With r²SCAN, we obtain for intermetallic RhPdAuSn in Pmmm an average atomic basin volume of rhodium from Bader analysis of 16.4 Å³, an average atomic basin volume of palladium from Bader analysis of 15.9 Å³, an average atomic basin volume of gold from Bader analysis of 18.1 Å³ and an average atomic basin volume of tin from Bader analysis of 15.3 Å³.

Calculations on barium calcium plutonium chloride (BaCa$_{2}$PuCl$_{8}$) in P2/m with r2SCAN+rVV10 yield a Pu magnetic moment of 5.43 Bohr magnetons.

Calculations on Rb3K4AgF8 in C2/m with r²SCAN yield an electron effective mass along b of 0.70 m_e, an effective mass m$_{n}$* for electrons 14° away from the a axis of 0.71 m_e and a m$_{e}$* at 14° from the ab-plane normal of 0.77 m_e.

With HSE06, we obtain for chromium vanadium fluoride (CrVF$_{5}$) in C2/c a theoretical smallest direct band-gap energy E$_{g}$,dir of 2.28 eV.

With r²SCAN, we obtain for Ca2Rh5GaP2 in P4/mbm a C$_{abs}$/V of a small sphere in water (400–700 nm) of 18 μm²/μm³ and a C$_{abs}$/V of a small sphere in water (700–1350 nm) of 5.3 μm²/μm³.

Calculations on Rb$_{2}$SSe$_{2}$Zn$_{2}$ in C2/m with HSE06 yield a theoretical VBM–CBM gap of 2.79 eV.

With r²SCAN, we obtain for SrMnFeC2 in I-4m2 a Mn 3d electron count per atom (filled states) of 5.7, a normalized first moment of the occupied Mn 3d projected density of states about E$_{F}$ of -3.20 eV, a Fe 3d electron count per atom (filled states) of 6.8, a normalized first moment of the occupied Fe 3d projected density of states about E$_{F}$ of -2.66 eV, a C 2p electron count per atom (filled states) of 3.6 and a normalized first moment of the occupied C 2p projected density of states about E$_{F}$ of -4.26 eV.

Calculations on cobalt rhodium telluride (CoRhTe$_{6}$) in R$\bar{3}$ with r²SCAN yield an ε$_{2}$^inter(0.5 eV) of 68, an ε$_{2}$^inter(0.75 eV) of 42, an ε$_{2}$^inter(1 eV) of 41, an ε$_{2}$^inter(1.25 eV) of 38, an ε$_{2}$^inter(1.5 eV) of 32 and an ε$_{2}$^inter(2 eV) of 29.

Calculations on calcium nickel fluoride (CaNiF$_{6}$) in R$\bar{3}$ with r2SCAN+U yield an in-plane electron effective mass m*$_{ab}$ of 9.1 m_e and a m$_{e}$* along c of 11 m_e.

Calculations on ZrBr4 in C2/c with r2SCAN with spin–orbit coupling yield a valence-band spin splitting Δ$_{v}$ of 0.00 meV, a valence-band spin-splitting strength α$_{v}$ of 0.00 eV Å, a conduction-band spin splitting of 0.00 meV and a k-linear conduction-band spin-splitting coefficient of 0.00 eV Å.

Calculations on La5SnSi2 in I4/mcm with r²SCAN (remark: metallic, and in good metals electrons carry most of the heat) yield a B/G ratio of 2.06, a compressional wave velocity of 3.70 km/s, a transverse sound velocity of 2.01 km/s, a Debye velocity of 2.24 km/s, a T$_{Debye}$ of 214 K and a lower limit of lattice thermal conductivity of 0.44 W/m-K.

With r²SCAN, we obtain for 3R-AlCuO$_{2}$ a modulus of rigidity (G) of 88.6 GPa, a Young's modulus E of 230 GPa, a lateral contraction ratio ν of 0.30, a crystallographic density D$_{x}$ of 5.14 g/cc, an inverse volume compressibility of 181 GPa and a universal elastic anisotropy index of 2.5. In the lab, it shows a density of 5.104 g/cm³ (rhombohedral, X-ray) and a bulk modulus of 200 GPa (high-pressure X-ray diffraction).

Calculations on barium iridium germanide (BaIr$_{2}$Ge$_{2}$) in I4/mmm with r²SCAN yield a C$_{abs}$/V of a small sphere in water (400–700 nm) of 17 μm²/μm³ and a C$_{abs}$/V of a small sphere in water (700–1350 nm) of 5.3 μm²/μm³.

Calculations on AgSnGeO5 in C2/c with r²SCAN yield an Ag 4d electron count per atom (filled states) of 9.4, an occupied Ag 4d band center relative to the valence band maximum of -2.63 eV, a Sn 5s electron count per atom (filled states) of 0.6, an occupied Sn 5s band center relative to the valence band maximum of -7.06 eV, a Sn 5p electron count per atom (filled states) of 0.9 and an occupied Sn 5p band center relative to the valence band maximum of -4.43 eV.

Calculations on magnesium scandium niobium nitride (MgSc$_{2}$NbN$_{4}$) in P2/m with r²SCAN yield a C11 of 489 GPa, a C12 of 112 GPa, a C13 of 99.9 GPa, a C22 of 458 GPa, a C23 of 109 GPa and a C33 of 450 GPa.

With r²SCAN, we obtain for RbK2GdNb2O8 in P-3m1 an absolute difference between majority- and minority-spin VBM energies of 0.00 eV and an energy separation between the spin-up and spin-down conduction band minima of 0.21 eV.

With r²SCAN, we obtain for intermetallic BaYCu$_{10}$ in Pmmm a C$_{abs}$/V of a small sphere in water (400–700 nm) of 27 μm²/μm³ and a C$_{abs}$/V of a small sphere in water (700–1350 nm) of 4.1 μm²/μm³.

Calculations on magnesium zirconium phosphide (MgZr$_{5}$P$_{6}$) in C2/m with r²SCAN yield a first-neighbor distance r(Mg–P) of 2.62 angstrom and a first-neighbor distance r(Zr–P) of 2.63 angstrom.

With r²SCAN, we obtain for lead magnesium niobium oxide (Pb$_{3}$MgNb$_{2}$O$_{9}$) in Cm an O 2p electron count per atom (filled states) of 4.9 and an occupied O 2p band center relative to the valence band maximum of -2.61 eV.

With r2SCAN+U shifted to the HSE06 gap, we obtain for niobium vanadium oxide (NbVO$_{4}$) in I4$_{1}$/a a real part of the refractive index at 589 nm with the electric field perpendicular to c of 2.58 and a real part of the refractive index for E ∥ c at 589 nm of 2.41.

Calculations on rubidium potassium thallium iodide (Rb$_{2}$KTlI$_{4}$) in P2/m with r2SCAN+rVV10 yield a density of states effective mass for electrons of 0.77 m_e, an effective density of states for electrons at T = 300 K of 1.7e+19 per cm³, an energy separation between the two lowest conduction bands of 0.62 eV, an effective mass of holes of 3.8 m_e, a density of states effective mass of holes of 6.3 m_e and a valence band effective density of states N$_{v}$ at 300 K of 3.9e+20 per cm³.

With r2SCAN+rVV10, we obtain for potassium protactinium sulfide (K$_{5}$PaS$_{5}$) in C2/m a mean Bader effective charge Q$_{B}$ of K of 0.80 e, a mean Bader effective charge Q$_{B}$ of Pa of 2.37 e and a mean Bader effective charge Q$_{B}$ of S of -1.27 e.

With r2SCAN+U+rVV10, we obtain for vanadium bromide (VBr$_{2}$) in P$\bar{3}$m1 a C11 of 65.9 GPa, a C12 of 16.5 GPa, a C13 of 10.1 GPa, a C33 of 26.5 GPa, a C44 of 7.0 GPa and a C14 of -3.2 GPa.

With r²SCAN, we obtain for Cr$_{2}$Se$_{2}$Te in Immm a C44 of 18.0 GPa, a C55 of 46.8 GPa and a C66 of 30.8 GPa.